Calculated properties

compound, symmetry, system, method, remark, highest optical phonon frequency at Γ [cm⁻¹], lab value
GaIn3P3Sb, Cm, -, hybrid DFT (HSE06), without LO-TO splitting, 316, -
CoCu5, #123, [001] axis strained uniaxially by +2.25%, hybrid DFT (HSE06), without LO-TO splitting, 226, -
Pb2GeSi9, #156, -, DFT (r2SCAN), without LO-TO splitting, 468, -
MgSO4, #31, -, DFT (PBEsol), without LO-TO splitting, 1185, "MgSO4 (Pnma): highest zone-centre phonon = 1256 cm⁻¹ (powder, Raman spectroscopy)"
AgCuIn, I4mm, -1.5% biaxial strain in the (100) plane, DFT (r2SCAN), without LO-TO splitting, 155, -
SrTiN2, #166, -, PET-MAD-S 1.6 (machine-learned potential), without LO-TO splitting, 658, -
LiIrO2, #164, -, SevenNet-l3i5 (machine-learned potential), without LO-TO splitting, 528, -
CsAuF6, R-3m, -1% biaxial strain in the (0001) plane, DFT (PBEsol), without LO-TO splitting, 617, "unstrained CsAuF6 (R-3): highest zone-centre phonon = 640 cm⁻¹ (powder, infrared absorption)"
Cd4Hg2STe5, #156, (0001) plane strained biaxially by -2%, DFT (PBEsol), without LO-TO splitting, 264, -
Ag2CdGeSe2Te2, #5, "ε = +1% along [010], all other strain components zero", DFT (r2SCAN), without LO-TO splitting, 250, -
SrLa2Ga3, P4/mmm, -, DFT (PBEsol), without LO-TO splitting, 135, -
Mg2ZnO3, #12, -, DFT (PBEsol), without LO-TO splitting, 542, -
BaSb2O6, #123, +2% biaxial (001) strain at constant perpendicular cell length, DFT (PBEsol), without LO-TO splitting, 813, -
BaSbO3, #148, (11-20) plane strained biaxially by -2.25%, DFT (r2SCAN), without LO-TO splitting, 627, "unstrained BaSbO3 (breathing-distorted cubic perovskite, Fm-3m): highest zone-centre phonon = 672 cm⁻¹ (powder, Raman scattering)"
LaRhAs, #109, (001) plane strained biaxially by -0.75%, hybrid DFT (HSE06), without LO-TO splitting, 246, -
Na3Sr3AsSb2, #189, 6 GPa, DFT (LDA), without LO-TO splitting, 250, -